| crystal | symmetry | system | functional | remark | result | observed |
|---|---|---|---|---|---|---|
| CuBS2 | I-42d | - | DFT-r2SCAN | - | average volume per atom 14.1 Å^3/atom | - |
| sodium thorium phosphide (Na2ThP2) | P-3m1 | uniaxial strain ε = +1.5% along [0001] | DFT-r2SCAN | without LO-TO splitting | highest optical phonon frequency at Γ 268 cm⁻¹ | - |
| Ta2Ru2CN | Pm | - | DFT-PBEsol | - | average volume per atom 12.2 Å^3/atom | - |
| Pt-Pd compound PtPd5 | Cmmm | - | AM05 | - | mean density of states in a window of roughly ±0.2 eV centred on EF 2.023 states/eV per atom | - |
| Pb2MgS2Se | I4/mmm | at 4 GPa | DFT-PBEsol | without LO-TO splitting | highest optical phonon frequency at Γ 299 cm⁻¹ | - |
| half-Heusler lithium zinc arsenide | - | - | DFT-HSE06 | - | calculated energy band gap 1.64 eV | band gap 1.51 eV (300 K, optical absorption edge) |
| manganese iron silicide (MnFe2Si) | Fm-3m | shear strain of +1.2% between the [110] and [001] directions | DFT (LDA) | - | calculated energy band gap 0.00 eV | - |
| MgCd2HgS4 | Pm | - | PET-MAD-S 1.6 (machine-learned potential) | - | bulk modulus B 59 GPa | - |
| Zn-Ni-In compound ZnNi2In | P4/mmm | - | SevenNet-0 (machine-learned potential) | - | lowest optical phonon frequency at Γ (imaginary shown as negative) 76.62 cm⁻¹ | - |
| Ta-Nb-V compound Ta4NbV2 | Cmmm | - | PET-OMAD-S (machine-learned potential) | - | average volume per atom 16.5 Å^3/atom | - |
| Zr2N2Se | P63/mmc | - | DFT-r2SCAN | - | lowest optical phonon frequency at Γ (imaginary shown as negative) 71.62 cm⁻¹ | - |
| magnesium zinc telluride (MgZn5Te6) | P3m1 | - | MACE-MPA-0+D3(BJ) (machine-learned potential) | - | ΔHf -0.45 eV per atom | - |
| Sc-Ti-Pt-Al compound ScTiPt4Al2 | P4/mmm | - | DFT-HSE06 | - | calculated energy band gap 0.00 eV | - |
| gold chromium indium oxide (Au2CrInO4) | C2/m | - | DFT-PBEsol | not the ground state | net magnetization 0.00 μB/atom | - |
| barium copper oxide (BaCu2O2) | I41/amd | at 9 GPa | WC | - | average volume per atom 14.6 Å^3/atom | BaCu2O2 (I41/amd) at ambient pressure: volume 16.48 Å³/atom (diffraction) |
| W-Mo-Ru-Ir compound WMoRu3Ir3 | Amm2 | - | DFT-PBEsol | - | mean density of states in a window of roughly ±0.2 eV centred on EF 0.537 states/eV per atom; G_Hill 222.3 GPa; Hill-averaged Young's modulus 553.4 GPa; Voigt-Reuss-Hill Poisson ratio ν_VRH 0.245; isotropic aggregate VP 6.186 km s⁻¹; transverse sound velocity vt of the polycrystalline aggregate 3.597 km s⁻¹ | - |
| YGa2 | Cmcm | - | DFT-HSE06 | - | calculated energy band gap 0.00 eV | YGa2 (C32, P6/mmm): band gap 0 eV (a metal, no gap) |
| Fr2MnI2Cl4 | I4/mmm | +1% biaxial strain in the (001) plane, other dimensions held | DFT-HSE06 | - | largest local magnetic moment (spin contribution) 3.737 Bohr magnetons; E_strain -37.77 meV/atom; average in-plane stress (tensile positive) 0.280 GPa | - |
| Nb-Co-Cu compound Nb3Co2Cu | P-3m1 | uniaxial strain ε = -1% along [11-20] | HISS | - | average volume per atom 13.9 Å^3/atom | - |
| beryllium copper scandium telluride (Be2CuScTe4) | I-42m | - | DFT-PBEsol | - | εs 11.4 | - |
| Hg3ZnS2Te2 | Amm2 | - | WC | - | ΔHf -0.23 eV per atom | - |
| Ir-Rh-Al compound Ir2Rh3Al5 | P4/mmm | - | DFT-PBEsol | - | lowest optical phonon frequency at Γ (imaginary shown as negative) 65.73 cm⁻¹; phonon contribution to the basal-plane electrical resistivity at 300 K 5.682 micro-ohm cm; phonon-limited resistivity along the c axis at 300 K 5.560 micro-ohm cm; electron-phonon interaction constant lambda 0.131; mean free path of electrons at 300 K 56.13 nm | - |
| Co5Al4Ge | P4/mmm | +0.5% uniaxial strain along [001] | DFT-r2SCAN | - | lattice parameter a 2.845 angstrom; cell length c 14.17 angstrom; D_calc 6.881 g/cm³; average nearest-neighbor distance ⟨dNN⟩ 2.448 angstrom; shortest Co–X distance (X in the first shell) 2.437 angstrom; longest Co bond length in the first coordination shell 2.890 angstrom | - |
| W-Cu-Ag-Al compound W4CuAgAl6 | C2/m | - | DFT-HSE06 | without LO-TO splitting | highest optical phonon frequency at Γ 386 cm⁻¹ | - |